First-principles data

Compound & Symmetry & Case & Functional & Remark & Result & observed \\
\hline
Zn2Ag2Cd4SrBa & Amm2 & - & HISS & - & calculated bandgap energy 0.00 eV & - \\
ordered PbGe3.5Si0.5 & Imm2 & - & PET-OMAD-S (machine-learned potential) & - & mean atomic volume 25.7 A^3/atom & - \\
Ga2GeSe & I-42d & pressure: 2 GPa & DFT-r2SCAN & without LO-TO splitting & highest phonon wavenumber at q = 0 (without LO–TO splitting) 306 cm-1 & - \\
magnesium pyrovanadate & C2/m & -1% isotropic strain within the (100) plane & DFT-r2SCAN & - & ε_s 42.9 & unstrained Mg2V2O7 (P-1): static permittivity 10.5 (polycrystal, microwave dielectric measurement) \\
lutetium niobate & C2/m & - & DFT-PBEsol & - & ⟨ε_∞⟩ 4.394; long-wavelength refractive index n_∞ averaged over polarisation directions 2.096 & - \\
Sc2CSe & P6_3/mmc & - & DFT-PBEsol & - & elastic modulus C33 250.6 GPa; elastic modulus C44 93.86 GPa; ν_VRH 0.214; longitudinal wave velocity of the polycrystalline aggregate 7.155 km/s; transverse acoustic velocity v_T in polycrystalline form 4.318 km/s; Debye temperature from elastic constants 565.7 K & - \\
MnNb4 & I4/m & - & HISS & - & electronic density of states near the Fermi level (within about 0.2 eV) 0.734 states/eV per atom & - \\
AuK3I2 & I4/mmm & - & r2SCAN+D3(BJ) & - & calculated E_g^dir 3.445 eV & - \\